| crystal | space group | system | experiment | theory | remark | result |
|---|---|---|---|---|---|---|
| Cd$_2$Mg$_2$S$_3$Se | No. 25 | Bi$_{\mathrm{Mg}}$ (next to 4 S), 25% Bi doping | - | DFT (r2SCAN) | doubtful | calculated largest energy gap near the Fermi level 0.460 eV |
| Pb8SSe3Te4 | C2/m | - | - | HSE06@PBE | - | calculated largest energy gap near the Fermi level 0.772 eV; calculated energy separation between the highest filled and lowest empty states 0.772 eV |
| Ge$_3$Si$_3$N$_8$ | No. 174 | V$_{\mathrm{Si}}^{×}$, calculated in a cell of 28 atoms | - | DFT (r2SCAN) | - | calculated largest energy gap near the Fermi level 1.983 eV; calculated energy separation between the highest filled and lowest empty states 0.000 eV |
| GaAl$_3$N$_4$ | No. 215 | - | Al0.75Ga0.25N (alloy, wurtzite, P63mc): band gap = 5.25 eV (film, 300 K, deep-UV photoluminescence) | hybrid DFT (HSE06) | - | calculated largest energy gap near the Fermi level 4.638 eV; calculated energy separation between the highest filled and lowest empty states 4.638 eV |
| MgZnO$_2$ | No. 123 | In$_{\mathrm{Zn}}$, 10% In doping | Mg0.5Zn0.5O (alloy): band gap = 4.5 eV (film) | mBJ | - | calculated largest energy gap near the Fermi level 2.979 eV; calculated energy separation between the highest filled and lowest empty states 0.000 eV |
| GeSi$_3$ | No. 160 | Ge$_{\mathrm{Si}}^{×}$ (next to 4 Si), calculated in a cell of 64 atoms | - | GFN1-xTB (tight binding) | - | calculated largest energy gap near the Fermi level 0.302 eV; calculated energy separation between the highest filled and lowest empty states 0.302 eV |
| Cd$_2$SeTe | No. 156 | - | - | PBE0@PBE | - | calculated largest energy gap near the Fermi level 1.774 eV; calculated energy separation between the highest filled and lowest empty states 1.774 eV |
| Al$_4$Se$_3$S | No. 160 | - | - | r²SCAN+rVV10 | - | calculated largest energy gap near the Fermi level 1.475 eV; calculated energy separation between the highest filled and lowest empty states 1.475 eV |
| SnSi$_4$C$_5$ | No. 156 | Sb$_{\mathrm{Sn}}$, 1 of 7 replaced | - | vdW-DF | - | calculated largest energy gap near the Fermi level 1.210 eV; calculated energy separation between the highest filled and lowest empty states 0.000 eV |
| KScO$_2$ | No. 166 | Eu$_{\mathrm{K}}$, 1 of 7 replaced | - | DFT (LDA) | - | calculated largest energy gap near the Fermi level 3.055 eV; calculated energy separation between the highest filled and lowest empty states 0.000 eV |
| Zn$_3$SeTe$_2$ | No. 156 | Se$_{\mathrm{Te}}^{×}$ (site 2 of 4), calculated in a cell of 36 atoms | - | HSE06@PBE | - | calculated largest energy gap near the Fermi level 1.398 eV; calculated energy separation between the highest filled and lowest empty states 1.398 eV |
| HfZrGe2O8 | C2 | neutral Ge vacancy (site 2 of 2), 24-atom cell | - | HSE06@PBE | - | calculated largest energy gap near the Fermi level 3.358 eV; calculated energy separation between the highest filled and lowest empty states 2.040 eV; total magnetization of the cell 4 μB; largest single-site spin moment (m$_{max}$) 0.449 μB |
| InGaO$_3$ | No. 161 | - | InGaO3 (β-Ga2O3 type, C2/m): band gap = 3.3 eV (approximate) | HSE06@PBE | - | calculated largest energy gap near the Fermi level 3.292 eV; calculated energy separation between the highest filled and lowest empty states 3.292 eV |
| InGa2AlO6 | R3 | neutral Al-on-Ga antisite (site 1 of 2), 40-atom cell | - | HSE06@PBE | - | calculated largest energy gap near the Fermi level 4.361 eV; calculated energy separation between the highest filled and lowest empty states 4.361 eV |
| ZrSnGeSi3N8 | R3m | - | - | WC | - | calculated largest energy gap near the Fermi level 0.986 eV; calculated energy separation between the highest filled and lowest empty states 0.986 eV |
| MnNiCl4 | - | sheet | - | DFT (PBEsol) | - | calculated largest energy gap near the Fermi level 0.812 eV; calculated energy separation between the highest filled and lowest empty states 0.350 eV |
| GeTi$_2$VO$_8$ | No. 35 | Ge$_{\mathrm{Ti}}^{×}$ (site 2 of 2), calculated in a cell of 24 atoms | - | HSE03 | doubtful | calculated largest energy gap near the Fermi level 2.325 eV |
| Cs$_2$P$_3$ | No. 69 | - | - | PBE0 | doubtful | calculated largest energy gap near the Fermi level 2.005 eV |
| GaP | No. 156 | Pb$_{\mathrm{Ga}}$, 1 of 18 replaced | undoped GaP (phase not stated): band gap = 2.25 eV (298 K, from conductivity slope or optical absorption edge, not stated which) | PBE0 | doubtful | calculated largest energy gap near the Fermi level 0.980 eV; total magnetization of the cell 1 μB |
| vacancy-ordered double perovskite Cs$_2$ZrI$_6$ | - | - | - | DFT (LDA) | - | calculated largest energy gap near the Fermi level 1.603 eV; calculated energy separation between the highest filled and lowest empty states 1.603 eV |
| InAlSb$_2$ | No. 156 | Al$_{\mathrm{In}}^{×}$, calculated in a cell of 36 atoms | - | mBJ | - | calculated largest energy gap near the Fermi level 1.037 eV; calculated energy separation between the highest filled and lowest empty states 1.037 eV |
| ScAlN$_2$ | No. 156 | Al$_{\mathrm{i}}^{×}$, calculated in a cell of 36 atoms | - | DFT (PBEsol) | - | calculated largest energy gap near the Fermi level 1.084 eV; calculated energy separation between the highest filled and lowest empty states 0.180 eV |
| WMoSe$_4$ | No. 59 | - | Mo0.5W0.5Se2 (monolayer, P63/mmc): optical gap = 1.65 eV (monolayer, 12 K, photoluminescence) | DFT (LDA) | - | calculated largest energy gap near the Fermi level 0.871 eV; calculated energy separation between the highest filled and lowest empty states 0.871 eV |
| rhombohedral In$_2$O$_3$ | - | Ge$_{\mathrm{In}}$, 25% Ge doping | undoped In2O3 (corundum type, R-3c): band gap = 3.0 eV (approximate) | PBE+SOC | - | calculated largest energy gap near the Fermi level 0.628 eV; calculated energy separation between the highest filled and lowest empty states 0.000 eV |
| PbMgSeTe | No. 160 | - | - | WC | - | calculated largest energy gap near the Fermi level 0.456 eV; calculated energy separation between the highest filled and lowest empty states 0.456 eV |
| Mg2TiGeO6 | R3 | N substituting for O (site 2 of 2), 1 in 24 | - | r²SCAN+D3(BJ)-ATM | doubtful | calculated largest energy gap near the Fermi level 1.750 eV |
| W2Mo2S7Te | Cm | neutral S vacancy (site 2 of 7), 24-atom cell | - | GFN1-xTB (tight binding) | doubtful: it relaxed to a cell whose proportions differ from the given one's by over 8% | calculated largest energy gap near the Fermi level 0.364 eV; calculated energy separation between the highest filled and lowest empty states 0.364 eV |
| SiO$_2$ | No. 46 | N$_{\mathrm{O}}$ (site 3 of 3), 12.5% N doping | undoped SiO2 (quartz, P3121): band gap = 9.0 eV (approximate) | DFT (PBEsol) | - | calculated largest energy gap near the Fermi level 4.122 eV; calculated energy separation between the highest filled and lowest empty states 0.633 eV |
| Sc$_5$AlN$_6$ | No. 10 | - | - | LAK | - | calculated largest energy gap near the Fermi level 0.750 eV; calculated energy separation between the highest filled and lowest empty states 0.750 eV |
| Ge$_5$Si$_3$ | No. 156 | Sn$_{\mathrm{Si}}$ (site 1 of 6), 1 of 18 replaced | - | DFT (LDA) | - | calculated largest energy gap near the Fermi level 0.206 eV; calculated energy separation between the highest filled and lowest empty states 0.206 eV |
| ScInGa2O6 | P-3m1 | Al substituting for Ga, 1 in 6 | - | DFT (PBEsol) | - | calculated largest energy gap near the Fermi level 2.219 eV; calculated energy separation between the highest filled and lowest empty states 2.219 eV |
| CsK2RbI2Br2 | I-4m2 | - | - | HSE03 | - | calculated largest energy gap near the Fermi level 4.602 eV; calculated energy separation between the highest filled and lowest empty states 4.602 eV |